Simulation summary

When Mg2Sn (Fm-3m) is measured, the volume is 25.80 Å³/atom (diffraction). At the PBE level, cubic Mg2Sn shows a V/N of 26 Å³ per atom.

At the PBEsol level, Al1 Cd1 S7 Y3 (P6_3) shows a V/N of 20 Å³ per atom.

At the SevenNet-l3i5+D3(BJ) (machine-learned potential) level, Al1 Ga2 In3 S2 Se4 (Cm) shows a V/N of 26 Å³ per atom.

According to PET-OMAD-S+D3(BJ) (machine-learned potential), Hf2 S5 Se3 Sn2 (Cm) has a V/N of 22 Å³ per atom.

According to PBE, Al2 Ba1 O6 Ti1 (R-3) has a V/N of 14 Å³ per atom.

At the r2SCAN level, Li2 Mg1 (Cmcm) shows a V/N of 21 Å³ per atom.

According to SevenNet-l3i5 (machine-learned potential), ordered Sc0.6In0.4N (C2/m) has a V/N of 12 Å³ per atom.

When MgI2 (P-3m1) is measured, the volume is 34.18 Å³/atom (150 K, diffraction). At the r²SCAN+D3(BJ) level, CdI2-type MgI2 (P-3m1) shows a V/N of 34 Å³ per atom.